First-principles data

Compound & Symmetry & Theory & Formation energy [eV atom⁻¹] & experimental value \\
\hline
Na2IrO3 & C2/m & HSE06+D3 & -1.30 & - \\
CsSbS2 & P21/c & PBE & -0.74 & - \\
B2 TiFe & - & r2SCAN+D4 & -0.23 & formation enthalpy = -45 kJ/mol (298 K, solution calorimetry in liquid Al) \\
β-silver iodide & - & r2SCAN0 & -0.46 & formation enthalpy = -62 kJ/mol (hexagonal, 298 K) \\